We ran N12-SX on tetragonal Rb2TiCl4Br2 (I4/mmm) and found that its computed width of the largest electronic gap close to EF is 3.106 eV and its computed electronic gap between occupied and empty levels is 3.106 eV.
We ran r²SCAN on Ba4BO7 (P1) (far pair) and found that its computed width of the largest electronic gap close to EF is 2.159 eV and its computed electronic gap between occupied and empty levels is 0.151 eV.
When an As dopant on an O site in delafossite CuInO2 (1 in 14) is calculated with HSE06, the computed width of the largest electronic gap close to EF is 0.893 eV, the computed electronic gap between occupied and empty levels is 0.442 eV, the cell spin magnetic moment is 1 Bohr magnetons and the highest spin magnetic moment among all atomic sites is 0.249 Bohr magnetons.
When a neutral Ba vacancy (site 2 of 2) in Ba3SSe2 (C2/c) (36-atom cell) is calculated with r²SCAN (remark: doubtful: the moment doesn't fit the electron count, so bands are partly filled on this k-mesh), the computed width of the largest electronic gap close to EF is 2.499 eV and the computed electronic gap between occupied and empty levels is 0.000 eV.
We ran HSE06+D3(BJ) on a neutral vacancy on the Se sublattice (2-fold site) in monoclinic InGaSe3 (C2/m) (30-atom cell) and found that its computed width of the largest electronic gap close to EF is 1.167 eV and its computed electronic gap between occupied and empty levels is 1.167 eV.
When ZrO2 (P42/nmc) is calculated with evGW0@r²SCAN, the computed width of the largest electronic gap close to EF is 5.874 eV and the computed electronic gap between occupied and empty levels is 5.874 eV. Experimentally, it has a band gap of 5.8 eV (tetragonal).
We ran HSE06 on Sb substituting for Mg in Mg2C3 (Pnnm) (1 in 12) and found that its computed width of the largest electronic gap close to EF is 0.989 eV and its computed electronic gap between occupied and empty levels is 0.000 eV.
We ran HSE06 on a Sn dopant on a Bi site in monoclinic Ba2BiNbO6 (C2/m) (1 in 4) and found that its computed width of the largest electronic gap close to EF is 1.606 eV and its computed electronic gap between occupied and empty levels is 0.000 eV. In the lab, Ba2BiNbO6 (double perovskite, R-3) shows a band gap of 2.8 eV (film, 300 K, UV-vis-NIR absorption).
We ran SCAN+rVV10 on a Cd dopant on a Ga site (site 2 of 5) in monoclinic In3Ga5P7As (Cm) (1 in 10) and found that its computed width of the largest electronic gap close to EF is 1.012 eV and its computed electronic gap between occupied and empty levels is 0.000 eV.
When a neutral vacancy on the Ba sublattice (14-fold site) in triclinic Ba2AlSiP (P-1) (30-atom cell) is calculated with HSE06, the computed width of the largest electronic gap close to EF is 0.674 eV and the computed electronic gap between occupied and empty levels is 0.000 eV.
When a neutral Ag self-interstitial in tetragonal LiAgCl2 (P-4m2) (32-atom cell) is calculated with DD-PBE0, the computed width of the largest electronic gap close to EF is 2.802 eV, the computed electronic gap between occupied and empty levels is 1.975 eV, the cell spin magnetic moment is 1 Bohr magnetons and the highest spin magnetic moment among all atomic sites is 0.136 Bohr magnetons.
We ran rev-vdW-DF2 on Te substituting for Ge in antifluorite Mg2Ge (Fm-3m) (1 in 16) and found that its computed width of the largest electronic gap close to EF is 0.261 eV and its computed electronic gap between occupied and empty levels is 0.000 eV. Experimentally, undoped Mg2Ge (antifluorite, Fm-3m) has a band gap of 0.54 eV (298 K).
We ran PBEsol+D3 on an As dopant on a C site (next to 3 H) in monoclinic H6NC2OCl (P21/m) (1 in 8) and found that its computed width of the largest electronic gap close to EF is 3.434 eV and its computed electronic gap between occupied and empty levels is 0.530 eV.
When a neutral vacancy on the Se sublattice in hexagonal Zn3S2Se (P63mc) (48-atom cell) is calculated with DD-r²SCANH, the computed width of the largest electronic gap close to EF is 2.470 eV and the computed electronic gap between occupied and empty levels is 2.470 eV.
When a neutral Cs self-interstitial in rhombohedral Cs2Cu3HfF12 (R-3m) (36-atom cell) is calculated with r²SCAN+rVV10 (remark: not the ground state), the computed width of the largest electronic gap close to EF is 1.692 eV and the computed electronic gap between occupied and empty levels is 0.000 eV.
When rhombohedral CuInSi2O6 (R3) is calculated with B3PW91 (remark: doubtful), the computed width of the largest electronic gap close to EF is 2.352 eV.
We ran AM05 on Mg2AgAlTe4 (I-42m) and found that its computed width of the largest electronic gap close to EF is 1.720 eV and its computed electronic gap between occupied and empty levels is 1.720 eV.
We ran HSE06+D3(BJ) on a neutral S-on-Pt antisite in HfPtS4 (P-3m1) (24-atom cell) (remark: doubtful) and found that its computed width of the largest electronic gap close to EF is 0.559 eV.
When orthorhombic K4Cu2PSb (Amm2) is calculated with EV93, the computed width of the largest electronic gap close to EF is 1.326 eV and the computed electronic gap between occupied and empty levels is 1.326 eV.
When Al6P2AsSb3 (P3m1) is calculated with HSE06, the computed width of the largest electronic gap close to EF is 0.860 eV and the computed electronic gap between occupied and empty levels is 0.860 eV.
We ran r²SCAN on a Cd dopant on an Al site (next to 4 As) in tetragonal ordered AlP0.25As0.75 (P-4m2) (1 in 16) and found that its computed width of the largest electronic gap close to EF is 1.422 eV and its computed electronic gap between occupied and empty levels is 0.000 eV.
We ran HSE06+D3(BJ) on a neutral Mg-on-Cd antisite in orthorhombic MgCd2SnO4 (Amm2) (32-atom cell) (remark: doubtful: a label or description may not fit the structure that was computed) and found that its computed width of the largest electronic gap close to EF is 1.382 eV.
When a neutral vacancy on the Si sublattice (site 3 of 3) in rhombohedral Ti4Pt4GeSi3 (R3m) (36-atom cell) is calculated with HSE06, the computed width of the largest electronic gap close to EF is 0.303 eV, the computed electronic gap between occupied and empty levels is 0.000 eV, the cell spin magnetic moment is 2 Bohr magnetons and the highest spin magnetic moment among all atomic sites is 0.271 Bohr magnetons.
When orthorhombic IrPTe (Pca21) is calculated with GGA-PBEsol, the computed width of the largest electronic gap close to EF is 0.585 eV and the computed electronic gap between occupied and empty levels is 0.585 eV.
We ran HSE06+D3(BJ) on a Sn dopant on a Sb site in rhombohedral SbSeCl (R-3m) (1 in 8) (remark: doubtful) and found that its computed width of the largest electronic gap close to EF is 0.457 eV, its cell spin magnetic moment is 0.500 Bohr magnetons and its highest spin magnetic moment among all atomic sites is 0.143 Bohr magnetons.
We ran HSE06 on a neutral vacancy on the Na sublattice (site 2 of 2) in rhombohedral Na4AgI5 (R-3m) (30-atom cell) and found that its computed width of the largest electronic gap close to EF is 3.611 eV, its computed electronic gap between occupied and empty levels is 0.000 eV, its cell spin magnetic moment is 1 Bohr magnetons and its highest spin magnetic moment among all atomic sites is 0.149 Bohr magnetons.
When hexagonal CsH (P63/mmc) is calculated with DD-r²SCANH, the computed width of the largest electronic gap close to EF is 4.579 eV and the computed electronic gap between occupied and empty levels is 4.579 eV. In the lab, CsH (Fm-3m) shows a band gap of 4.4 eV (at zero pressure).
When an As dopant on a S site in monoclinic AgAuS (P21/m) (1 in 12) is calculated with HSE06+D3(BJ), the computed width of the largest electronic gap close to EF is 0.427 eV and the computed electronic gap between occupied and empty levels is 0.000 eV.
When a neutral S vacancy (site 1 of 3) in HfSn3S7Se (R3m) (24-atom cell) is calculated with HSE06, the computed width of the largest electronic gap close to EF is 0.544 eV and the computed electronic gap between occupied and empty levels is 0.544 eV.
We ran HSE06 on a neutral N vacancy (next to 2 Ge and 1 Si) in SnGe4SiN8 (I-4) (28-atom cell) and found that its computed width of the largest electronic gap close to EF is 1.188 eV, its computed electronic gap between occupied and empty levels is 0.716 eV, its cell spin magnetic moment is 1 Bohr magnetons and its highest spin magnetic moment among all atomic sites is 0.115 Bohr magnetons.
When a Te dopant on a Cl site (site 6 of 6) in monoclinic AlICl6 (P21) (1 in 24) is calculated with rVV10, the computed width of the largest electronic gap close to EF is 0.604 eV and the computed electronic gap between occupied and empty levels is 0.604 eV.
We ran GGA-PBEsol on tetragonal RbCl2 (I4/mmm) and found that its computed width of the largest electronic gap close to EF is 2.577 eV and its computed electronic gap between occupied and empty levels is 2.577 eV.